DFT results

Within SOGGA11, Co5NiSn6 (space group Cmmm) is found to have a net moment of 0.17 μB per atom.
Within PBEsol+U, Gd2C (space group R-3m, No. 166) (-3% strain along the [0001] axis, no transverse cell relaxation) is found to have a density of states within about 0.2 eV of the Fermi level of 0.559 states/eV per atom, a mean Fermi velocity of 3.229 10⁵ m/s, a spin polarisation near the Fermi level of -12.14 % and a largest spin moment on one atom of 7.071 μB.
Within SevenNet-0+D3(BJ) (machine-learned potential), KSbI4 (space group C2/m, No. 12) is found to have a bulk modulus of 13 GPa.
Au7Cu (space group Cmmm, No. 65) was studied in r2SCAN meta-GGA, where its density of states within about 0.2 eV of the Fermi level equals 0.255 states/eV per atom.
Within PET-OMat-S (machine-learned potential), Co2ZnGa (space group I4/mmm) is found to have an energy of formation of -0.07 eV per atom.
Within r2SCAN meta-GGA, PtAg5 (space group P-62m, No. 189) is found to have a volume of 16.9 Å³ per atom.
Within r2SCAN+rVV10, monoclinic CoGe (space group C2/m) is found to have an energy of formation of -0.09 eV per atom.
Within PET-OMat-S (machine-learned potential), FeRhPt4 (space group Amm2) is found to have a volume of 14.8 Å³ per atom.
Within DFT (PBEsol), MnFe6Co (space group P4/mmm, No. 123) is found to have a volume of 10.8 Å³ per atom.
Within AM05, VNiSi (space group P6_3/mmc, No. 194) is found to have a volume of 11.7 Å³ per atom.
Hf4GaGeC2 (space group P-6m2, No. 187) was studied in r2SCAN meta-GGA, where its elastic constant C33 equals 284.0 GPa, its elastic constant C44 equals 113.1 GPa, its Poisson's ratio (Hill average) equals 0.218, its longitudinal speed of sound in a polycrystal equals 5.161 km/s, its transverse speed of sound in a polycrystal equals 3.099 km/s and its elastic Debye temperature equals 405.0 K.
Within r2SCAN meta-GGA, AgCuAl (space group Imma, No. 74) is found to have a density of states within about 0.2 eV of the Fermi level of 0.211 states/eV per atom.
Within DFT (PBEsol), β-Ga2Se3 (space group Cc, No. 9) is found to have a volume of 24.5 Å³ per atom. Measurements on it find a volume of 24.56 Å³/atom (diffraction).
SrC4O4 (space group I4_1/amd, No. 141) was studied in MACE-MPA-0 (machine-learned potential), where its lowest optical phonon at the zone centre (negative if imaginary) equals 82.21 cm⁻¹.
C6H8Cl2N2Pd (space group P2/c, No. 13) was studied in rVV10, where its hole mass (harmonic mean over directions) equals 1.136 m_e.
UReB3 (space group P6_3/mmc, No. 194) (+2.4% [11-20] uniaxial strain) was studied in r2SCAN meta-GGA, where its mean transverse strain equals -0.437 %.